Calculated properties

According to PBEsol+U, GaVO4 (Cmcm) has a volume per atom of 11.5 Å³ per atom.
According to DFT (PBEsol), CdZnSeTe (R3m) (-0.8% biaxial strain in the (10-10) plane) has a volume per atom of 27.8 Å³ per atom.
According to MS1, rhombohedral AuK2H (R-3m) has a volume per atom of 30.9 Å³ per atom.
As measured, Ti (P63/mmc) has a volume of 17.66 Å³/atom (diffraction). At the hybrid DFT (HSE06) level, hexagonal titanium (P6/mmm) shows a volume per atom of 16.9 Å³ per atom.
According to r2SCAN+rVV10, orthorhombic CuCo3Ti4 (Pmmm) (remark: doubtful) has a volume per atom of 13.5 Å³ per atom.
According to rev-vdW-DF2, orthorhombic Cd3SeTe2 (Pmm2) has a volume per atom of 33.8 Å³ per atom.
At the DFT (r2SCAN) level, Sr2Cu (I4/mcm) shows a volume per atom of 35.5 Å³ per atom.
In the lab, ZnTe (F-43m) shows a volume of 28.08 Å³/atom (diffraction). According to bond-order (force field), ZnTe (P6422) (remark: doubtful: it relaxed to a cell whose proportions differ from the given one's by over 8%) has a volume per atom of 24.6 Å³ per atom.
At the r2SCAN+rVV10 level, monoclinic Pb2SrCs2Se4 (C2/m) shows a volume per atom of 35.8 Å³ per atom.
According to PET-OMat-S (machine-learned potential), tetragonal SnIn3 (I4/mmm) has a volume per atom of 27.7 Å³ per atom.
According to DFT (LDA), tetragonal ZnAu2AlBa (I-4m2) has a volume per atom of 21.4 Å³ per atom.
Experiment gives RhIn (Pm-3m) a volume of 16.32 Å³/atom (diffraction). According to DFT (PBEsol), CsCl-type RhIn (Pm-3m) has a volume per atom of 16.2 Å³ per atom.
At the DFT (r2SCAN) level, tetragonal stannic sulfide (I4/mcm) shows a volume per atom of 22.6 Å³ per atom.
According to TM, LaAu2ZnGa (I-4m2) has a volume per atom of 20.6 Å³ per atom.
At the r2SCAN+SOC level, tetragonal Zr2As (P4/nmm) shows a volume per atom of 19.8 Å³ per atom.
At the hybrid DFT (HSE06) level, La2Bi2O4SeS (Pm) shows a volume per atom of 20.6 Å³ per atom.
According to DFT (r2SCAN), trigonal Sn2CaSe3 (P-3m1) has a volume per atom of 27.3 Å³ per atom.
At the r2SCAN+D4+SOC level, Ca4CuAu3Ga2 (Cm) shows a volume per atom of 22.0 Å³ per atom.
According to DFT (LDA), In3AlNSb3 (Amm2) has a volume per atom of 27.0 Å³ per atom.
According to hybrid DFT (HSE06), tetragonal ordered Cd0.8Zn0.2Se (I-4m2) has a volume per atom of 27.7 Å³ per atom.
At the hybrid DFT (HSE06) level, WIn2AsO8 (Cmmm) shows a volume per atom of 11.6 Å³ per atom.
According to hybrid DFT (HSE06), AuAlSe2 (I-42d) has a volume per atom of 24.3 Å³ per atom.
Measurements on RbLiBr2 (Cmcm) find a volume of 31.56 Å³/atom (diffraction). According to MACE-MPA-0 (machine-learned potential), RbLiBr2 (Immm) has a volume per atom of 33.3 Å³ per atom.
According to DFT (r2SCAN), trigonal CaSr2S3 (P-3m1) has a volume per atom of 26.1 Å³ per atom.
According to DFT (PBEsol), RbBr2 (C2/m) has a volume per atom of 39.7 Å³ per atom.
In experiments on CuWO4 (P-1), the volume is 11.10 Å³/atom (diffraction). According to DFT (r2SCAN), monoclinic wolframite-type cupric tungstate (remark: not the ground state) has a volume per atom of 10.9 Å³ per atom.
According to PET-OMAD-S (machine-learned potential), orthorhombic Sn4CuZn3Sc4 (Imm2) has a volume per atom of 19.0 Å³ per atom.
At the hybrid DFT (HSE06) level, tetragonal TaCuAg2Te4 (P-42m) (3 GPa) shows a volume per atom of 28.3 Å³ per atom.
According to DFT (r2SCAN), AgSnGaF6 (P312) (at 10 GPa) has a volume per atom of 13.1 Å³ per atom.
According to vdW-DF3-opt1, orthorhombic AuV5 (Cmmm) has a volume per atom of 13.6 Å³ per atom.
According to MACE-MPA-0 (machine-learned potential), tetragonal MgSr4O5 (I4/mmm) has a volume per atom of 16.4 Å³ per atom.
At the TM level, rhombohedral Al3CoTa2 (R-3m) (+0.5% strain applied along the [11-20] axis) shows a volume per atom of 14.4 Å³ per atom.